Formula; Space group; System; experiment; Method; V/N [Å³ per atom]
Pb2AlNbO6; P4/mmm; -; -; PET-MAD-S 1.6 (machine-learned potential); 12
indium gold gallium phosphide (In2AuGaP4); Pmm2; under biaxial strain of -2.4% in the (100) plane; -; PBEsol; 22
Pb3STe2; I4/mmm; under biaxial strain of -0.8% in the (001) plane; -; r2SCAN; 32
Ti2CSi; Pmm2; -; -; MACE-MPA-0 (machine-learned potential); 13
hafnium titanium chromium nitride (Hf2TiCrN4); P2/m; under biaxial strain of +3% in the (100) plane; -; MACE-MPA-0 (machine-learned potential); 11
Ga2S2Te; I41md; P = 2 GPa; -; revPBE; 26
ScBSe3; I-4m2; -; -; PET-MAD-S 1.6 (machine-learned potential); 21
BaCaV2O6; P4/mmm; -; -; SevenNet-0 (machine-learned potential); 12
Ga3AlAs4; P3m1; +0.5% biaxial strain in the (0001) plane; -; GFN1-xTB (tight binding); 24
intermetallic TaNbAl6; C2/m; under biaxial strain of +2.4% in the (001) plane; -; PBEsol; 16
Pb2SeS; P4/mmm; -; -; PBE; 29
HfSi5C6; Pm; -; -; GFN1-xTB (tight binding); 12
Cd3HgZnSe5; Cc; -; -; Stillinger-Weber (force field); 27
intermetallic TiMo7; C2/m; -1% uniaxial deformation along [001]; -; r2SCAN; 16
rock-salt HfN; Fm-3m; -; volume = 11.53 Å³/atom (diffraction); rSCAN; 11
titanium vanadium oxide (TiV3O8); P2/m; -; -; r2SCAN; 10